Simulation summary

ZnGa2S2TeSe (P1), +0.8% uniaxial strain along [001] by hybrid DFT (HSE06) → theoretical electronic band gap 2.5 eV
Sc4SnTe4 (C2/m) by DFT (r2SCAN) → mean bond length between the Sc site and its 6 nearest neighbours 2.943 Å
CaRhPdGe₂ (#119) by PET-OMat-S (machine-learned potential) → ΔHf -0.7 eV atom⁻¹
Sr₂Ni₃ (#164) by MS-B86bl → DOS near EF (about ±0.2 eV) 0.840 states/eV per atom
K3MoSe4 (I-43m), on the lattice of K3MoS4 by DFT (r2SCAN) → magnetization M 0.1 μB per atom
C6H12Te2 (P-1), on the lattice of C6H12Se2 by HSE06+D3 → theoretical electronic band gap 1.7 eV
C₄H₄N₈ (#14), at 1 gigapascals by HSE06+D3 → theoretical minimum vertical band gap 3.570 eV
C₆H₄BrNO₃ (#14), at 2 gigapascals by MACE-MPA-0+D3(BJ) (machine-learned potential) → cell volume per atom 11 Å³ per atom [experiment: C6H4BrNO3 (P21/c) at ambient pressure: volume 12.58 Å³/atom (293 K, diffraction)]
Zr₂MoGe₂ (#127), (100)-plane biaxial strain: +2% by DFT (r2SCAN) → cell volume per atom 18 Å³ per atom
CdBH₅ (#15), (001)-plane biaxial strain: -1% by SOGGA → cell volume per atom 9 Å³ per atom
CdPt₅Pd₂ (#139) by r2SCAN+SOC → DOS near EF (about ±0.2 eV) 1.110 states/eV per atom
COSe (#160), (101̄0)-plane biaxial strain: +1.5% by TASK (remark: doubtful) → me* 3.02 m0